First-principles data

formula; space group; case; experimental value; theory; remark; result
HgO; P63mc; -; -; rev-vdW-DF2; -; "average nearest-neighbor distance ⟨d_NN⟩ 2.248 Å; unit-cell parameter a 3.834 Å; c-axis lattice parameter 5.609 Å; shortest interatomic distance involving Hg 2.248 Å"
Al1 Au3 Pd3 Pt1; C2/c; -; -; DFT-PBEsol; without LO-TO splitting; highest Γ-point phonon frequency 240 cm-1
Al1 Mn1 Pt1 Ti1; F-43m; -; -; DFT-r2SCAN; -; hole eff. mass (directional harmonic avg.) 0.468 m_e
rhombohedral LaNiO3; -; biaxially strained by +1.5% in the (0001) plane; unstrained LaNiO3 (R-3c): volume = 11.25 Å³/atom (diffraction); DFT-HSE06; -; V/N 11.2 Å^3/atom
CsCl-type TaRu; -; pressurized to 1.5 GPa; TaRu (Pm-3m) at ambient pressure: volume = 16.19 Å³/atom (diffraction); AM05+SOC; -; V/N 15.3 Å^3/atom
C1 Hf3 Mg1; Pm-3m; -; -; DFT-PBEsol; doubtful: two programs disagree under PBEsol; "optical extinction coefficient at a wavelength of 589 nm 1.979; index of refraction at 193 nm 2.211"
Al1 Ga1 Mg1 Se3 Te1; P1; -; -; DFT-PBEsol; without LO-TO splitting; highest Γ-point phonon frequency 354 cm-1
C8H6N2O2Te4; P-1; biaxially strained by -1.5% in the (010) plane; -; rVV10; -; "DOS within ~0.4 eV of E_F 0.100 states/eV per atom; E(ε) − E(0) 0.876 meV/atom; average of the two in-plane principal stresses (tension taken as positive) -0.659 GPa"
Pd2AuTe6; P-31m; P-31m order with 33% unlike pairs; -; DFT-r2SCAN; -; "density 8.561 g/cm^3; average nearest-neighbor distance ⟨d_NN⟩ 2.738 Å; unit-cell parameter a 7.123 Å; c-axis lattice parameter 10.38 Å"
Bi2 O6 Ra1; P-31m; -; -; PET-MAD-S 1.6 (machine-learned potential); -; "C44 38.56 GPa; ν_H 0.268; longitudinal sound speed in the polycrystalline material 3.939 km/s; polycrystalline shear wave velocity 2.219 km/s; Debye temperature from elastic constants 281.6 K"
Al5 Au1 Mn4; P4/mmm; -; -; DFT-PBEsol; -; net magnetic moment μ 0.86 μB/atom
ordered Mg0.5Zn0.5O; Pmmn; -; -; DFT-PBEsol; -; V/N 9.5 Å^3/atom
As1 Co1 Sc2; Amm2; biaxially strained by -1.2% in the (010) plane; -; DFT-r2SCAN; -; "longest As bond length in the first coordination shell 2.800 Å; out-of-plane strain normal to (010) 1.351 %"
monoclinic Ga2S3; Cc; sheared by +3.38% between the [001] and [010] axes; -; DFT (LDA); -; effective mass of electrons 0.25 m_e
Dy1 Ni2 Pb1; Fm-3m; -; -; PBEsol+SOC; -; net magnetic moment μ 1.22 μB/atom
CuSn2As3; Cc; +4.5% shear strain between [100] and [010]; -; DFT-PBEsol; -; "E(ε) − E(0) 4.847 meV/atom; shear component of the stress tensor 1.331 GPa"
Mg1 Pb4 Se1 Te4; I4/mmm; -; -; SCAN+rVV10; -; effective mass of electrons 0.17 m_e
Cr2 Nb1 O8 V1; Pmmm; -; -; DFT-HSE06; -; largest local spin magnetic moment μ_spin 2.808 Bohr magnetons
Ca1 Ni1 Si2; P6_3/mmc; uniaxial [0001] strain of +2%; -; DFT-HSE06; -; computed bandgap 0.00 eV
Ag1 Au2 Ba4 Bi1; R3m; ordering with R3m symmetry, 75% of pairs unlike; -; PET-OMat-S (machine-learned potential); -; "polycrystalline shear wave velocity 1.140 km/s; Debye temperature from elastic constants 115.4 K"
MgAu2F12; P-4m2; at 0.5 GPa; -; PET-OMat-S+D3(BJ) (machine-learned potential); -; V/N 15.3 Å^3/atom
Mo1 Nb7; I4/mmm; -; -; PET-OMat-S (machine-learned potential); -; ΔE_f -0.02 eV atom⁻¹
TiNb2S2Se4; P3m1; -; -; r²SCAN+D3(BJ); -; "density 5.221 g/cm^3; average nearest-neighbor distance ⟨d_NN⟩ 2.546 Å; unit-cell parameter a 3.417 Å; ⟨d_NN⟩ (Nb site, 6-fold coordination) 2.589 Å"
Hf1 In1 Lu1; P4/nmm; -; -; DFT-PBEsol; -; V/N 24.2 Å^3/atom
Al3 Hf2 Ru1; P6_3/mmc; -; -; rMS-RPBEl; -; DOS within ~0.4 eV of E_F 0.733 states/eV per atom
Cr2 Ru1; P-3m1; -; -; r²SCAN+SOC; doubtful; "DOS within ~0.2 eV of E_F 1.037 states/eV per atom; largest local spin magnetic moment μ_spin 2.823 Bohr magnetons; maximum absolute site-resolved orbital moment m_orb 0.062 Bohr magnetons"
WC-type TaN; -; biaxially strained by -3.6% in the (10-10) plane; -; DFT-r2SCAN; -; "DOS within ~0.2 eV of E_F 0.026 states/eV per atom; E(ε) − E(0) 78.98 meV/atom; average of the two in-plane principal stresses (tension taken as positive) -34.78 GPa"
Ag2 S5 Sb2 Se1; Cm; -; -; DFT-PBEsol; -; V/N 24.0 Å^3/atom
Ag7 Ga3; C2/m; -; -; DFT-HSE06; -; V/N 17.3 Å^3/atom
FePt3; R-3m; on the lattice of MoPt3; unstrained FePt3 (Pm-3m): ordered moment = 3.3 μB (for Fe); r²SCAN+rVV10; -; "DOS within ~0.2 eV of E_F 0.845 states/eV per atom; Fermi velocity averaged over the Fermi surface 4.873 10⁵ m/s; DOS spin polarization near E_F -21.61 %; largest local spin magnetic moment μ_spin 3.324 Bohr magnetons"
O8 Pb1 Zn7; P3m1; -; -; DFT-r2SCAN; -; hole eff. mass (directional harmonic avg.) 2.612 m_e
Cs1 Mo1 O6 Se1; P312; -; -; DFT-PBEsol; -; DOS within ~0.2 eV of E_F 0.189 states/eV per atom